compound	space group	system	theory	result	expt.
4H-CSi	-	P63mc configuration 2 prior to optimization	HSE06	computed band gap 3.14 eV	band gap = 3.26 eV (4H, indirect)
2H-S2Sn	No. 164	-	HSE06+D3	mean electron effective mass 0.45 m_e	-
Al2Ca6O	No. 225	in the Ca6In2O lattice	SevenNet-l3i5 (machine-learned potential)	shear modulus (Hill average) 14.29 GPa; Young's modulus (Hill average) 36.20 GPa; elastic constant C11 39.17 GPa; elastic constant C12 19.24 GPa; elastic constant C44 18.19 GPa; Poisson's ratio (Hill average) 0.267	-
MoO3	No. 63	+1% [100] uniaxial strain	GW (G0W0 from r2SCAN)	computed smallest direct gap 1.508 eV	MoO3 (orthorhombic alpha-MoO3, Pnma): smallest direct gap = 3.2 eV (nanostructure, diffuse reflectance spectroscopy)
SnYZn	No. 194	under biaxial strain of +1% in the (0001) plane	HSE06	volume 22.7 Å³/atom	-
perovskite F3KZn	-	-	r²SCAN	mean distance to the nearest neighbour 2.193 Å; lattice constant a 4.050 Å; mean distance from the Zn site to its 6 nearest neighbours 2.025 Å	a = 4.054 Å
HgIInTe	No. 156	-	LDA	volume 34.4 Å³/atom	-
C12Zr	No. 225	-	PBEsol	volume 6.9 Å³/atom	-